Calculated properties

At the DFT (PBE) level, a (100)-oriented monoclinic Ti$_2$Si$_3$Ge surface (C2) (thickness t = 4.2 Å) shows a calculated energy band gap of 0.0 eV.

At the GW (G0W0 from PBE) level, cubic cesium lead bromide (Pm$\bar{3}$m) shows a calculated energy band gap of 2.7 eV.

At the HSE06 hybrid DFT level, a (010)-oriented monoclinic SnGeSi surface (Cm) (8.3 Å film with H-terminated surfaces) shows a calculated energy band gap of 1.9 eV.

According to PBE0@PBE, a (100)-oriented orthorhombic Al$_2$GaP$_2$N surface (Imm2) (thickness t = 7.2 Å) has a calculated energy band gap of 2.2 eV.

According to PBE0, monoclinic Ga$_2$In$_3$AlP$_2$Sb$_4$ (C2) has a calculated energy band gap of 1.3 eV.

At the GLLB-SC level, monoclinic Ge$_2$Si$_3$ (C2/m) shows a calculated energy band gap of 0.9 eV.

According to HSE06@PBE, a 2D form of rhombohedral WSSe (R3m) (3-layer) has a calculated energy band gap of 0.8 eV. Experiment gives WSSe (R3m) an optical gap of 1.84 eV (film, 1 layer, photoluminescence band centre).

At the DFT (PBEsol) level, a (10$\bar{1}$0)-oriented 2H-zinc sulfide surface (thickness t = 13.1 Å) shows a calculated energy band gap of 2.2 eV. In the lab, bulk ZnS (2H, P63mc) shows a band gap of 3.91 eV (2 K, gap at Gamma).

According to PBE0, a (001)-oriented cubic scandium nitride surface (thickness t = 15.8 Å) has a calculated energy band gap of 1.6 eV. Experiment gives bulk ScN (Fm-3m) a band gap of 0.9 eV.

At the HSE06+D3(BJ) level, monoclinic ZnPbO$_2$ (P2$_1$/m) shows a calculated energy band gap of 3.0 eV.

According to HSE06@PBE, a (10$\bar{1}$0)-oriented trigonal Mg$_3$SSe$_2$ surface (P$\bar{3}$m1) (thickness t = 13.1 Å) has a calculated energy band gap of 1.8 eV.

At the HSE06@PBE level, tetragonal rubidium niobate (P4mm) shows a calculated energy band gap of 3.6 eV.